First-principles data

When tetragonal ordered InAs₀.₅P₀.₅ in P-4m2 is calculated with HSE06 hybrid DFT, the calculated minimum direct energy gap is 0.89 eV and the calculated SOC-corrected band gap is 0.80 eV.
We ran HSE06 hybrid DFT on monoclinic Ba₂ZnTeO₆ in C2/m and found that its calculated minimum direct energy gap is 3.85 eV and its calculated SOC-corrected band gap is 3.86 eV. Experimentally, Ba2ZnTeO6 (12-layer polytype, R-3m) has a band gap of 3.52 eV (powder, UV-visible absorption).
We ran HSE06 hybrid DFT on hexagonal YGaO₃ in P6₃cm and found that its calculated minimum direct energy gap is 4.77 eV, its ρ is 5.60 g/cm³ and its decomposition energy (negative if stable) is 34 meV per atom.
We ran r2SCANh on monoclinic HfSnO₄ in P2/c and found that its calculated minimum direct energy gap is 5.19 eV, its ρ is 8.33 g/cm³ and its decomposition energy (negative if stable) is 30 meV per atom.
We ran HSE06 hybrid DFT on tetragonal yttrium oxytelluride in I4/mmm and found that its calculated minimum direct energy gap is 3.06 eV.
We ran HSE06 hybrid DFT on tetragonal MgBeSn₂P₄ in I-4 and found that its calculated minimum direct energy gap is 1.96 eV, its ρ is 3.69 g/cm³ and its decomposition energy (negative if stable) is 36 meV per atom.
When cubic ZrRhSb in F-43m is calculated with HSE06 hybrid DFT, the calculated minimum direct energy gap is 2.48 eV and the calculated SOC-corrected band gap is 1.48 eV.
We ran HSE06 hybrid DFT on cuprite dicopper oxide and found that its calculated minimum direct energy gap is 1.96 eV, its ρ is 6.05 g/cm³ and its decomposition energy (negative if stable) is -13 meV per atom. Measurements on it find a band gap of 2.1 eV (298 K) and a density of 6.14 g/cm³ (cuprite, 298 K, specific gravity).
When SrZrSiO5 in C2/c is calculated with HSE06 hybrid DFT, the calculated minimum direct energy gap is 6.16 eV.
We ran HSE06 hybrid DFT on rhombohedral Sr₃SO₆ in R-3 and found that its calculated minimum direct energy gap is 5.79 eV.
When orthorhombic ordered In₀.₂Al₀.₈Sb in Imm2 is calculated with HSE06 hybrid DFT, the calculated minimum direct energy gap is 1.68 eV.
When NbO(AsO4) in P4/n is calculated with HSE06 hybrid DFT, the calculated minimum direct energy gap is 4.97 eV and the calculated SOC-corrected band gap is 4.74 eV.